{"compound": "LaLuS3", "space_group": "Pnma", "system": "interstitial H", "method": "the study of a defect (r²SCAN, against HSE06's band edges)", "defect's formation energy in mid-gap, under the growth that favours it [eV]": 1.56}
{"compound": "Zr₆Nb₂C₇", "space_group": "Fm3̄m, no. 225", "method": "r2SCAN meta-GGA", "volume [Å³/atom]": 13.3}
{"compound": "LiClO3", "space_group": "R-3", "system": "(0001) surface", "method": "band alignment in G0W0 (on r²SCAN's bands)", "ionisation energy by G0W0 [eV]": 8.48, "electron affinity by G0W0 at the most stable face [eV]": -0.10}
{"compound": "LaPd", "space_group": "I4₁/amd, no. 141", "method": "DFT (PBE)", "volume [Å³/atom]": 26.0}
{"compound": "La₂Th₄Tc₉Os₃", "space_group": "R3̄m, no. 166", "method": "DFT (PBE)", "formation energy [eV/atom]": -0.10}
{"compound": "(H3O)Br", "space_group": "R3m", "method": "r2SCAN meta-GGA", "formation energy [eV/atom]": -0.81}
{"compound": "KSrSb", "space_group": "P6₃/mmc, no. 194", "method": "r²SCAN+rVV10", "formation energy [eV/atom]": -0.99}
{"compound": "SrSc₂Se₄", "space_group": "Pnma, no. 62", "method": "r²SCAN+rVV10", "density [g/cm³]": 4.78, "energy above competing phases [meV/atom]": -28, "cohesive energy [eV/atom]": 5.15}
{"compound": "TlZrTe₂", "space_group": "R3̄m, no. 166", "method": "r²SCAN+rVV10", "density [g/cm³]": 7.59, "energy above competing phases [meV/atom]": 41, "cohesive energy [eV/atom]": 4.10, "states at Fermi level [per eV per atom]": 0.68}
{"compound": "UWB₄", "space_group": "Cmmm, no. 65", "method": "r2SCAN meta-GGA", "volume [Å³/atom]": 10.6}
{"compound": "Na₂LaPt₂(0001) slab", "space_group": "P3̄m1, no. 164", "method": "r²SCAN+rVV10", "surface energy [J/m2]": 0.46}
{"compound": "MgRhAs", "space_group": "Pnma", "method": "r2SCAN meta-GGA", "volume [Å³/atom]": 16.2}
{"compound": "B in the Si(001) surface at a strain of +2.5% and As chemical potential Δμ = −0.66 eV", "method": "VASP (PBE)", "clearing potential [eV]": -0.829, "mean surface stress [N/m]": 1.73, "distance to a phase boundary [eV]": 0.14, "segregation energy [eV]": -0.320}
{"compound": "SrCu₂O₂(001) slab", "space_group": "I4₁/amd, no. 141", "method": "r²SCAN+rVV10", "ionization energy [eV]": 3.45}
{"compound": "Cs₆Gd₄O₉", "space_group": "P3̄m1, no. 164", "method": "r2SCAN meta-GGA", "formation energy [eV/atom]": -2.46}
{"compound": "Nb₅GaSn₂", "space_group": "I4/mcm, no. 140", "system": "He interstitial (Heᵢ)", "method": "r2SCAN meta-GGA", "binding energy of one added He atom [eV]": -3.32, "volume that one added He atom takes up [Å³]": 7.2, "change of the cell's net moment with one He atom added [μB]": 0.00}
{"compound": "Zr2ReCu", "space_group": "Fm-3m", "method": "r²SCAN+rVV10", "formation energy [eV/atom]": -0.22}
{"compound": "Zn3S2Cl2", "space_group": "Pm", "method": "r2SCAN meta-GGA", "volume [Å³/atom]": 22.3}
{"compound": "KErS₂", "space_group": "R3̄m, no. 166", "method": "r2SCAN meta-GGA", "volume [Å³/atom]": 25.3, "expt.": "volume = 25.17 Å³/atom (296 K, diffraction)"}
{"compound": "LiMgPtSb", "space_group": "F4̄3m, no. 216", "system": "compare: mixture", "method": "DFT-LDA", "volume in LDA [Å³ per atom]": 16.36, "formation energy in LDA [eV per atom]": -0.649}
{"compound": "La₂Mg₃Ag", "space_group": "P4₃32, no. 212", "method": "r2SCAN meta-GGA", "volume [Å³/atom]": 26.4}
{"compound": "Ca₅Sb₃F", "space_group": "P6₃/mcm, no. 193", "method": "r2SCAN meta-GGA", "net magnetic moment [μB/atom]": 0.00}
{"compound": "ThTeS", "space_group": "P2₁3, no. 198", "method": "r²SCAN+rVV10", "net magnetic moment [μB/atom]": 0.00}
{"compound": "BeTiN₂(0001) slab", "space_group": "P3̄m1, no. 164", "method": "r²SCAN+rVV10", "semilocal ionisation energy [eV]": 7.81, "semilocal electron affinity [eV]": 5.13}
{"compound": "caesium tetrafluoroaluminate", "space_group": "P6̄2m, no. 189", "method": "HSE06 hybrid DFT", "calculated band gap [eV]": 9.33}
{"compound": "ScNi₃", "space_group": "P6₃/mmc, no. 194", "method": "r2SCAN meta-GGA", "formation energy [eV/atom]": -0.35}
{"compound": "HfN electrode on a bilayer dielectric of 2.6-nm-thick HfO₂ and 0.5-nm-thick SiO₂ with 2 carbon and 1 nitrogen atoms in the oxygen plane, 2 gallium in the contact plane and 3 carbon plus 1 unoccupied site(s) in the second plane", "method": "Our DFT code (PBE)", "threshold voltage [V]": -0.0587, "log10 of the gate leakage [A/cm²]": -4.60, "effective work function [eV]": 4.15, "work of separation [J/m²]": 7.08}
{"compound": "CuGaS₂ with Be impurities at 10^19.5 cm⁻³, obtained under growth conditions of T = 825 °C, anion share 1 and Cu share 1", "method": "Our DFT code (r²SCAN)", "log10 of the holes per cm³": 20.93, "log10 of the compensating charge per cm³": 16.69, "supersaturation [eV]": -0.392}
{"compound": "ScNi₄Cu(101̄0) slab", "space_group": "P6̄m2, no. 187", "method": "PET-MAD, on structures that it relaxed and DFT didn't", "remark": "on the ScNi side of (10−10), nearest to Ni", "barrier to splitting gaseous N2 by a learned potential, which relaxed the structures [eV]": 0.10, "barrier to splitting adsorbed N2 by a learned potential, which relaxed the structures [eV]": 1.65, "transition-state energy for splitting N2 by a learned potential, which relaxed the structures [eV]": 0.10, "energy of N2's fragments side by side by a learned potential, which relaxed the structures [eV]": -1.57}
{"compound": "tetrapotassium diphosphate", "space_group": "C2/c, no. 15", "method": "r2SCAN meta-GGA", "density [g/cm³]": 2.49, "energy above competing phases [meV/atom]": -13, "cohesive energy [eV/atom]": 4.76, "expt.": "K4P2O7 (phase not stated): density = 2.33 g/cm³"}
{"compound": "NiCuZn", "space_group": "C2/m, no. 12", "method": "r2SCAN meta-GGA", "formation energy [eV/atom]": -0.12}
{"compound": "crystal of silicon grown at 500 °C with gallium impurities at a density of 10^20 cm⁻³", "method": "Our DFT code (r²SCAN)", "remark": "an upper limit", "log10 of the compensating charge per cm³": 12}